We ran r2SCAN+rVV10 on a (100) slab of monoclinic YNiF5 (yttrium nickel fluoride) (space group C2/c) (8.1-Å-thick slab) (remark: not the ground state) and found that its surface energy per unit area is 1.00 J/m^2.

We ran vdW-DF-cx on a neutral vacancy on the lanthanum sublattice in orthorhombic LaAuS2 (lanthanum gold sulfide) (space group Pbcm) (32-atom host supercell, chemical potentials taken from the elemental phases) (remark: doubtful: it includes the strain energy of another functional's geometry) and found that its defect formation energy is 8.56 eV.

We ran r2SCAN meta-GGA on the (0001) surface of D024 ZrPt3 (space group P63/mmc) (16.2 Å film) and found that its D(E) averaged from about 0.2 eV below to about 0.2 eV above E_F is 0.366 states/eV per atom.

When a (100) slab of tetragonal AcZn2VN4 (actinium zinc vanadium nitride) (space group I-42m) (13.4-Å-thick slab) is calculated with DFT (PBEsol), the conduction band minimum below the vacuum level is 4.43 eV.

When rhombohedral SSbSc2(10-10) surface (space group R-3m) (9.9-Å-thick slab) is calculated with DFT-LDA, the calculated E_g is 0.00 eV.

When rhombohedral Ba-Ir-Pt-Au compound Ba6IrPtAu2 (space group R3) is calculated with DFT (PBEsol), the D(E) averaged from about 0.4 eV below to about 0.4 eV above E_F is 0.635 states/eV per atom, the Hill-averaged shear modulus G_H is 9.70 GPa, the Hill-averaged Young's modulus is 26.08 GPa, the second-order elastic constant C11 is 38.53 GPa, the second-order elastic constant C12 is 22.03 GPa and the second-order elastic constant C13 is 23.25 GPa.

When orthorhombic Tl4InI5 (thallium indium iodide) (space group Immm) is calculated with r2SCAN meta-GGA, the formation energy per atom is -0.82 eV/atom.

We ran DFT-LDA on orthorhombic barium triselenide(001) surface (space group Cmcm) (5.8-Å-thick slab) and found that its calculated E_g is 0.76 eV. As measured, bulk BaSe3 (P-421m) has a band gap of 1.6 eV (powder, optical absorption edge).

When Pd7Ag2 (space group P-31m) is calculated with DFT (PBEsol), the cell volume per atom is 15.0 A^3/atom.

We ran RS-DDH on phosphorus replacing oxygen (5-fold site) in orthorhombic BaO3 (barium oxide) (space group Aea2) (P doping level: 8.33%) and found that its calculated largest eigenvalue gap in the neighborhood of the Fermi level is 3.382 eV, its calculated energy of the lowest unoccupied state relative to the highest occupied state is 3.382 eV, its net spin magnetization integrated over the cell is 1 μB and its maximum local spin moment is 0.118 μB.

We ran HSE06 hybrid DFT on tetragonal Ir-Co compound Ir5Co4 (space group I4/mmm) (remark: not the ground state) and found that its calculated E_g is 0.00 eV.

When magnesium replacing aluminum in NiAs-type aluminum phosphide (space group P6_3/mmc) (1/18 substitution) is calculated with OFR2, the D(E) averaged from about 0.4 eV below to about 0.4 eV above E_F is 0.255 states/eV per atom.

We ran DFT (PBEsol) on tetragonal ordered In0.6Ga0.4Te (space group I4/mmm) and found that its D(E) averaged from about 0.2 eV below to about 0.2 eV above E_F is 0.417 states/eV per atom.

We ran HSE06 hybrid DFT on cubic Pt-Cu-Al compound PtCu2Al(110) surface (space group F-43m) (8.4-Å-thick slab) (remark: doubtful: it includes the strain energy of another functional's geometry) and found that its surface energy per unit area is 1.44 J/m^2.

When gold replacing silver in rhombohedral Ba-Ag compound Ba3Ag2 (space group R-3) (1/12 substitution) is calculated with DFT (PBEsol), the D(E) averaged from about 0.4 eV below to about 0.4 eV above E_F is 0.968 states/eV per atom.

When a neutral In-on-Mg antisite in Mg4In4Sn (space group I4/mmm) (27-atom cell, from the pure elements) is calculated with r2SCAN+rVV10, the defect formation energy is 0.24 eV.

When a neutral vacancy on the yttrium sublattice (13-fold site) in hexagonal Y-Ni compound Y8Ni (space group P-62m) (Ni-rich environment, 27 atoms per supercell) is calculated with HSE06 hybrid DFT (remark: doubtful: it includes the strain energy of another functional's geometry), the defect formation energy is 1.69 eV.

When tetragonal Pd-Au-Sn compound PdAuSn(110) surface (space group I4mm) (10.0-Å-thick slab) is calculated with DFT (PBEsol), the work function φ is 4.67 eV.

When Y2Si3Ge3 (space group C2/m) is calculated with r2SCAN meta-GGA, the θ_D from elastic constants is 422.7 K.

When tetragonal Pt-Au-Ga compound Pt2AuGa2(100) surface (space group P4/mbm) (3.7-Å-thick slab) is calculated with PET-MAD-S 1.6 (machine-learned potential), the surface energy per unit area is 1.45 J/m^2.

We ran HSE06+D3 on monoclinic Ga2AlTe3 (gallium aluminum telluride) (space group C2/m) and found that its cell volume per atom is 31.2 A^3/atom.

When tetragonal Pd-Ag-Au compound Pd20AgAu3 (space group I4/mmm) is calculated with r2SCAN meta-GGA, the formation energy per atom is -0.03 eV/atom.

When NiSe2 (space group P-3m1) is calculated with PBEsol+DMFT, the highest long-lived on-site d-electron moment in the paramagnetic (PM) phase is 0.077 μB, the largest unscreened (instantaneous) d-shell local moment is 1.082 μB and the mass enhancement m*/m is 1.149.

We ran HSE06 hybrid DFT on trigonal ordered Mg0.5Hg0.25Zn0.25S(11-20) surface (space group P3m1) (9.9-Å-thick slab) and found that its average nearest-neighbor distance is 2.385 Å, its extent of the slab's atomic coordinates along the surface normal is 8.775 Å and its closest atom–atom distance is 2.247 Å.